[r2SCAN meta-GGA] Co2Ni (P-3m1, no. 164): highest magnetic moment on any atom = 2.08 Bohr magnetons, net magnetization = 1.65 T, Fermi-level spin polarization magnitude = 54 %, FM stabilisation energy against the most favourable competing order = 199 meV per magnetic atom
[r2SCAN meta-GGA] VSb2O4 (P4_2/mbc, no. 135): highest magnetic moment on any atom = 1.79 Bohr magnetons, net magnetization = 0.00 T, Fermi-level spin polarization magnitude = 0.00 %, FM stabilisation energy against the most favourable competing order = -20 meV per magnetic atom
[r2SCAN meta-GGA] FeAl2B2 (P4/mbm) (remark: the magnetic order is undecided): highest magnetic moment on any atom = 0.73 Bohr magnetons, net magnetization = 0.00 T, Fermi-level spin polarization magnitude = 0.00 %, FM stabilisation energy against the most favourable competing order = -4 meV per magnetic atom
[r2SCAN meta-GGA] Rh4SnV3O16 (Pmm2, no. 25) (remark: the magnetic order is undecided): highest magnetic moment on any atom = 0.35 Bohr magnetons, net magnetization = 0.05 T, Fermi-level spin polarization magnitude = 73 %, FM stabilisation energy against the most favourable competing order = -2 meV per magnetic atom
[r²SCAN+rVV10] TaFe2As3 (Pmn2_1, no. 31): highest magnetic moment on any atom = 2.12 Bohr magnetons, net magnetization = 0.00 T, Fermi-level spin polarization magnitude = 4 %, FM stabilisation energy against the most favourable competing order = -122 meV per magnetic atom
[r²SCAN+rVV10] Rh2WO7 (P21/c) (remark: the magnetic order is undecided): highest magnetic moment on any atom = 0.44 Bohr magnetons, net magnetization = 0.21 T, Fermi-level spin polarization magnitude = 4 %, FM stabilisation energy against the most favourable competing order = 1 meV per magnetic atom
[r2SCAN meta-GGA] BaCo4Pt2 (P-3, no. 147) (remark: the magnetic order is undecided): highest magnetic moment on any atom = 2.02 Bohr magnetons, net magnetization = 0.70 T, Fermi-level spin polarization magnitude = 55 %, FM stabilisation energy against the most favourable competing order = 0.0 meV per magnetic atom
[r2SCAN meta-GGA] Mn2O(PO4) (C2/c, no. 15): highest magnetic moment on any atom = 4.13 Bohr magnetons, net magnetization = 0.00 T, FM stabilisation energy against the most favourable competing order = -57 meV per magnetic atom
[r2SCAN meta-GGA] MnCo2Al8 (Cmmm, no. 65): highest magnetic moment on any atom = 2.68 Bohr magnetons, net magnetization = 0.19 T, Fermi-level spin polarization magnitude = 10 %, FM stabilisation energy against the most favourable competing order = 7 meV per magnetic atom
[r²SCAN+rVV10] UReO6 (P21/m): highest magnetic moment on any atom = 0.90 Bohr magnetons, net magnetization = 0.00 T, FM stabilisation energy against the most favourable competing order = -15.8 meV per magnetic atom
[r2SCAN meta-GGA] Hf4CoPd11 (C2/m) (remark: the magnetic order is undecided): highest magnetic moment on any atom = 1.45 Bohr magnetons, net magnetization = 0.04 T, Fermi-level spin polarization magnitude = 43 %, FM stabilisation energy against the most favourable competing order = 0.0 meV per magnetic atom
[r2SCAN meta-GGA] Ru2OsO6 (P42/mnm): highest magnetic moment on any atom = 0.64 Bohr magnetons, net magnetization = 0.00 T, Fermi-level spin polarization magnitude = 0.00 %, FM stabilisation energy against the most favourable competing order = -9 meV per magnetic atom
[HSE06 hybrid DFT] CsMnTe2 (I-4m2, no. 119): highest magnetic moment on any atom = 4.44 Bohr magnetons, net magnetization = 0.30 T, FM stabilisation energy against the most favourable competing order = 6 meV per magnetic atom
[r²SCAN+U] Mo3O5 (P2_1/c, no. 14): highest magnetic moment on any atom = 1.65 Bohr magnetons, net magnetization = 0.00 T, Fermi-level spin polarization magnitude = 0.00 %, FM stabilisation energy against the most favourable competing order = -214 meV per magnetic atom
[r2SCAN meta-GGA] FeN (P4_2/mmc, no. 131): highest magnetic moment on any atom = 3.07 Bohr magnetons, net magnetization = 0.00 T, FM stabilisation energy against the most favourable competing order = -179.5 meV per magnetic atom
[r²SCAN+U+rVV10] NaMnVO4 (Pnma, no. 62): highest magnetic moment on any atom = 4.12 Bohr magnetons, net magnetization = 0.00 T, FM stabilisation energy against the most favourable competing order = -5 meV per magnetic atom
[r²SCAN+rVV10] NiCoMnMo4B7N7S8Cl6 (P-3) (remark: the magnetic order is undecided): highest magnetic moment on any atom = 4.48 Bohr magnetons, net magnetization = 0.00 T, FM stabilisation energy against the most favourable competing order = -3 meV per magnetic atom
[r2SCAN meta-GGA] LiFeS2 (R3m, no. 160): highest magnetic moment on any atom = 3.46 Bohr magnetons, net magnetization = 0.00 T, FM stabilisation energy against the most favourable competing order = -250.3 meV per magnetic atom
[r²SCAN+rVV10] Ru3S5F2 (P2_1, no. 4): highest magnetic moment on any atom = 1.02 Bohr magnetons, net magnetization = 0.00 T, FM stabilisation energy against the most favourable competing order = -7 meV per magnetic atom
[r²SCAN+U] CuFeNbO6 (P222): highest magnetic moment on any atom = 3.36 Bohr magnetons, net magnetization = 0.00 T, FM stabilisation energy against the most favourable competing order = -13 meV per magnetic atom
[r2SCAN meta-GGA] MnCo3 (Fm-3m, no. 225): highest magnetic moment on any atom = 3.36 Bohr magnetons, net magnetization = 2.30 T, Fermi-level spin polarization magnitude = 55 %, FM stabilisation energy against the most favourable competing order = 218 meV per magnetic atom; vs observed: Co0.75Mn0.25 (alloy, Fm-3m): ordered moment = 0.6 μB (for Co, average moment), saturation moment per atom = 0.5 μB (magnetisation)
[r²SCAN+U] KU2O6 (P4mm, no. 99): highest magnetic moment on any atom = 0.92 Bohr magnetons, net magnetization = 0.00 T, FM stabilisation energy against the most favourable competing order = -11.7 meV per magnetic atom
[r2SCAN meta-GGA] W2NiC2 (Fmm2, no. 42) (remark: the magnetic order is undecided): highest magnetic moment on any atom = 0.70 Bohr magnetons, net magnetization = 0.07 T, Fermi-level spin polarization magnitude = 16 %, FM stabilisation energy against the most favourable competing order = 0.0 meV per magnetic atom
[r²SCAN+U] Cu2Cd3O5 (Immm, no. 71): highest magnetic moment on any atom = 0.57 Bohr magnetons, net magnetization = 0.00 T, FM stabilisation energy against the most favourable competing order = -165 meV per magnetic atom